{"formula": "nickel monotelluride", "sg": "P63/mmc, no. 194", "xc": "GGA-PBEsol", "heat of formation [eV atom⁻¹]": -0.17, "measured": "NiTe (NiAs type, P63/mmc): formation enthalpy -37.6 kJ/mol (298 K)"}
{"formula": "MgNi2Sn", "sg": "Fm-3m, no. 225", "xc": "GGA-PBEsol", "heat of formation [eV atom⁻¹]": -0.30}
{"formula": "NbSi4Ti2Zr", "sg": "Pmmm, no. 47", "xc": "BLYP", "remark": "doubtful: it includes the strain energy of another functional's geometry", "heat of formation [eV atom⁻¹]": -0.20}
{"formula": "GeO6SiSn", "sg": "Cc, no. 9", "xc": "SevenNet-0 (machine-learned potential)", "heat of formation [eV atom⁻¹]": -2.00}
{"formula": "AlCu", "sg": "R-3m, no. 166", "xc": "GGA-PBEsol", "heat of formation [eV atom⁻¹]": -0.12, "measured": "AlCu (C2/m): formation enthalpy -9.8 kcal/mol (298 K)"}
{"formula": "TaMo", "sg": "Pm-3m", "xc": "GGA-PBE", "heat of formation [eV atom⁻¹]": -0.19}
{"formula": "hexagonal copper monoselenide", "xc": "optB86b-vdW", "remark": "doubtful: it includes the strain energy of another functional's geometry", "heat of formation [eV atom⁻¹]": -0.10, "measured": "formation enthalpy -39.5 kJ/mol (α, 298.15 K, direct synthesis calorimetry)"}
{"formula": "Pb3CdSeTe3", "sg": "Amm2", "xc": "GGA-PBEsol", "heat of formation [eV atom⁻¹]": -0.36}
{"formula": "O6TeW", "sg": "P4/mmm, no. 123", "xc": "SCAN", "remark": "doubtful: it includes the strain energy of another functional's geometry", "heat of formation [eV atom⁻¹]": -1.54}
{"formula": "rock-salt silver(I) chloride", "case": "input structure in space group P21/m", "xc": "MACE-MPA-0+D3(BJ) (machine-learned potential)", "heat of formation [eV atom⁻¹]": -0.56, "measured": "formation enthalpy -127 kJ/mol (cubic, 298 K)"}
{"formula": "AlGaIn2O6", "sg": "P-6m2, no. 187", "xc": "LDA", "heat of formation [eV atom⁻¹]": -2.27}
{"formula": "Al2As6B3Ga", "sg": "P3m1, no. 156", "xc": "r²SCAN", "heat of formation [eV atom⁻¹]": -0.09}
{"formula": "O6Pb2SnTi", "sg": "Fm-3m, no. 225", "xc": "GGA-PBEsol", "heat of formation [eV atom⁻¹]": -1.89}
{"formula": "GaIn3SSe3", "sg": "P3m1, no. 156", "xc": "PBE+D3(BJ)", "heat of formation [eV atom⁻¹]": -0.51}
{"formula": "Bi8Te9", "sg": "R-3m", "xc": "PBE+D3(BJ)", "heat of formation [eV atom⁻¹]": -0.21, "measured": "formation enthalpy -286.9 kJ/mol (powder, 298 K, EMF of concentration cells)"}
{"formula": "C4Nb3Ta", "sg": "Imm2, no. 44", "xc": "GGA-PBEsol", "heat of formation [eV atom⁻¹]": -0.22}
{"formula": "TaReSe4", "sg": "P-6m2", "xc": "GGA-PBEsol", "remark": "doubtful: it includes the strain energy of another functional's geometry", "heat of formation [eV atom⁻¹]": -0.50}
{"formula": "Fe2Pt3", "sg": "R-3m", "case": "spins ferromagnetic", "xc": "LDA", "remark": "doubtful", "heat of formation [eV atom⁻¹]": 0.07}
{"formula": "InAlO3", "sg": "C2/m", "xc": "optB88-vdW", "remark": "doubtful: it includes the strain energy of another functional's geometry", "heat of formation [eV atom⁻¹]": -2.45}
{"formula": "Ta2ReMoSe8", "sg": "P3m1", "xc": "PBE+D3(BJ)", "heat of formation [eV atom⁻¹]": -0.60}
{"formula": "PbS2Zn", "sg": "P-6m2, no. 187", "xc": "LDA", "remark": "doubtful: it includes the strain energy of another functional's geometry", "heat of formation [eV atom⁻¹]": -0.44}
{"formula": "α-PbO2-type stannic oxide", "xc": "RPBE", "remark": "doubtful: it includes the strain energy of another functional's geometry", "heat of formation [eV atom⁻¹]": -1.43, "measured": "SnO2 (tetragonal, P42/mnm): formation enthalpy -580.7 kJ/mol, or -2.006 eV/atom (298 K)"}
{"formula": "Ag3Fe", "sg": "Fm-3m, no. 225", "xc": "MACE-MPA-0 (machine-learned potential)", "heat of formation [eV atom⁻¹]": 0.35}
{"formula": "Hf3N3P5Sn3", "sg": "P-6, no. 174", "xc": "GGA-PBEsol", "heat of formation [eV atom⁻¹]": -0.26}